Computed values

Ag$_3$SbO$_4$ (space group No. 218), +1% uniaxial strain along [110]; HSE12 (remark: doubtful); computed band gap 1.19 eV
PtSi4C4Sn (space group P3m1), +1.5% biaxial strain in the (11-20) plane; DFT-r2SCAN (remark: without LO-TO splitting); maximum zone-center phonon frequency (no LO-TO splitting) 883 cm^-1
rock-salt CaO; MS0; mean atomic volume 14.1 A^3/atom; vs experimental value: volume = 13.92 Å³/atom (300 K, diffraction)
HgCd4SeTe4 (space group R3m), +0.75% biaxial strain in the (0001) plane; SevenNet-l3i5 (machine-learned potential); mean atomic volume 35.5 A^3/atom
Sr2CuPdCl8 (space group Fmmm); DFT-HSE06 (remark: not the ground state); maximum zone-centre vibrational frequency of the computational cell 314.8 cm^-1; E$_{mix}$ (ref. SrCuCl$_4$ and SrPdCl$_4$, both I4/mcm) -0.212 meV per atom
MgHgCd$_2$S$_4$ (space group No. 25); DFT-HSE06 (remark: without LO-TO splitting); maximum zone-center phonon frequency (no LO-TO splitting) 339 cm^-1
AuBa$_2$P (space group No. 166); DFT-r2SCAN; lattice parameter a 4.705 Å; lattice parameter c 22.98 Å; density 5.682 g/cc; ⟨d$_{NN}$⟩ 3.262 Å
Sn$_3$ZnPb$_2$S$_6$ (space group No. 12), on the lattice of Pb2CdSn3S6; DFT-HSE06; computed smallest direct gap 1.391 eV
ZnCaTe$_2$ (space group No. 162); DFT-HSE06; maximum zone-centre vibrational frequency of the computational cell 230.6 cm^-1
YBaF$_5$ (space group No. 123); DFT-r2SCAN (remark: without LO-TO splitting); maximum zone-center phonon frequency (no LO-TO splitting) 437 cm^-1
Tl$_2$SiCl$_6$ (space group No. 225); WC; bulk modulus 21 GPa
Al4TeSeS2 (space group No. 160); rev-vdW-DF2; mean atomic volume 24.9 A^3/atom
CuPN$_2$ (space group No. 122); DFT-r2SCAN; min. optical phonon freq. at Γ (imag. as negative) 121.0 cm^-1; mean phonon thermal conductivity κ$_{ph}$ at a temperature of 300 K 16.21 W m-1 K-1; lattice thermal conductivity perpendicular to the c axis at 300 K 14.85 W m-1 K-1; c-axis phonon thermal conductivity κ$_{ph}$ at T = 300 K 18.95 W m-1 K-1; direction-averaged lattice contribution to the thermal conductivity at 300 K with every element isotopically pure 16.28 W m-1 K-1
Zn$_2$Cu$_6$N (space group No. 123); DFT-PBEsol; formation enthalpy 0.10 eV per atom
GaAu$_3$Ba (space group No. 107); DFT-r2SCAN; ρ × λ parallel to the c axis 26.73 10⁻¹⁶ Ω m²
In$_3$Y$_2$La (space group No. 123); RPA@r2SCAN (remark: doubtful: it includes the strain energy of another functional's geometry); formation enthalpy -0.56 eV per atom
SrLa2HfO6 (space group R3); HSE06+BSE (remark: doubtful); exciton binding energy (lowest direct state) 0.828 eV; spectral position of the lowest-energy bright exciton 5.314 eV; index of refraction at 589 nm (excitons included) 2.102
GaMg$_2$PN$_4$ (space group No. 31), +1.6% biaxial strain in the (001) plane; DFT-r2SCAN; min. optical phonon freq. at Γ (imag. as negative) 154.6 cm^-1; mean electronic dielectric constant ε$_∞$ 4.415; n$_{avg}$ (long-wavelength limit, mean over directions) 2.101
B1 InN, +6.75% shear strain between [110] and [001]; vdW-DF3-opt2; DOS within ~0.2 eV of E$_F$ 0.057 states/eV per atom; total energy per atom referenced to zero strain 21.77 meV per atom; shear stress σ$_s$ 8.089 GPa
Cd$_2$GeSiP$_4$ (space group No. 82); DFT-r2SCAN; hole conductivity effective mass (directional harmonic mean) 0.268 m_e
Al$_3$Cu$_2$ (space group No. 164); r2SCAN+SOC; mean atomic volume 14.5 A^3/atom
TaZrC (space group No. 11); DFT-r2SCAN; mean atomic volume 15.3 A^3/atom
InSn$_3$O (space group No. 221), +2% biaxial strain in the (001) plane, other dimensions held; SevenNet-l3i5 (machine-learned potential); total energy per atom referenced to zero strain 3.643 meV per atom; average in-plane stress (tensile positive) 1.175 GPa
MoRu3Co2 (space group P-6m2); HISS; DOS within ~0.2 eV of E$_F$ 0.501 states/eV per atom; spin polarisation of the electronic states near the Fermi level -20.23 %; largest local spin magnetic moment μ$_{spin}$ 2.436 μB